Computed values

When U3Si (I4/mcm) is measured, the volume is 19.77 Å³/atom (diffraction). With PBE+D3, we obtain for U3Si (space group No. 140) an atomic volume of 18.4 Å³ per atom.
In the lab, TaCl3 (Fd-3m) shows a volume of 41.17 Å³/atom (diffraction). Calculations on TaCl3 (space group No. 12) with r2SCAN-L yield an atomic volume of 24.2 Å³ per atom.